Calculated properties

Calculations on CsRb3Au2HCl in Pm with HSE06 yield a formation energy of -0.6 eV atom⁻¹.

With LDA, we obtain for calcite CaCO3 in R-3c (at 7.5 GPa) a computed band gap of 5.0 eV.

With HSE06, we obtain for hexagonal AgBaGe in P-6m2 a density of states N(E) averaged over approximately EF ± 0.2 eV of 0.675 states/eV per atom and a mean Fermi speed of 4.226 10⁵ m/s.

With PET-OMAD-S (machine-learned potential), we obtain for tetragonal W5Nb3 in I-4m2 a VRH shear modulus G of 83.68 GPa, an E_VRH of 224.7 GPa, a second-order elastic constant C11 of 347.3 GPa, a second-order elastic constant C12 of 188.9 GPa, a second-order elastic constant C13 of 177.5 GPa and a second-order elastic constant C33 of 354.5 GPa.

With GFN1-xTB (tight binding), we obtain for Ti3NbC4 in R-3m an atomic volume of 9 Å3/atom.

Calculations on orthorhombic Lu2MgO4 in Imma with BEEF-vdW yield a formation energy of -3.3 eV atom⁻¹.

Calculations on tetragonal Os2LaSi2 in I4/mmm with PBEsol yield an atomic volume of 17 Å3/atom.

Calculations on cubic AuNiTe in F-43m (on the lattice of NiCuTe) with WC yield a density of states N(E) averaged over approximately EF ± 0.2 eV of 0.393 states/eV per atom, a mean Fermi speed of 7.814 10⁵ m/s and a maximum local spin moment of 0.000 μB.

Calculations on hexagonal perovskite NiBaO3 (+3% biaxial strain in the (0001) plane) with PET-OMAD-S (machine-learned potential) yield an atomic volume of 14 Å3/atom. In the lab, unstrained NiBaO3 (P63/mmc) shows a volume of 13.20 Å³/atom (diffraction).

With PBEsol, we obtain for rhombohedral SbInF6 in R-3 an atomic volume of 18 Å3/atom.

With r2SCAN, we obtain for orthorhombic InScY2N4 in Cmmm (at 2 GPa) a lowest zone-centre optic mode frequency (negative when imaginary) of 94.51 cm-1.

Calculations on YLuBiO2 in I4mm with optPBE-vdW yield a formation energy of -2.8 eV atom⁻¹.

Calculations on tetragonal Ga6RhSr in P4/mmm with r2SCAN yield an electron-phonon resistivity at 300 K of 21 μΩ cm.

With PBEsol, we obtain for delafossite InCuO2 in R-3m (+2.4% shear strain between [0001] and [1-100]) an energy difference ΔE with respect to the unstrained lattice of 0.438 meV per atom and a shear stress of 0.429 GPa.

Calculations on orthorhombic Zn4ScCa in Pmmm (+1% biaxial strain in the (001) plane) with PET-MAD-S 1.6 (machine-learned potential) yield a lowest zone-centre optic mode frequency (negative when imaginary) of 86.23 cm-1.

With PET-OMat-S (machine-learned potential), we obtain for orthorhombic CuCo3Ti4 in Pmmm (+4.5% shear strain between [100] and [010]) (remark: without LO-TO splitting) an ω_max(Γ) of 297 cm-1.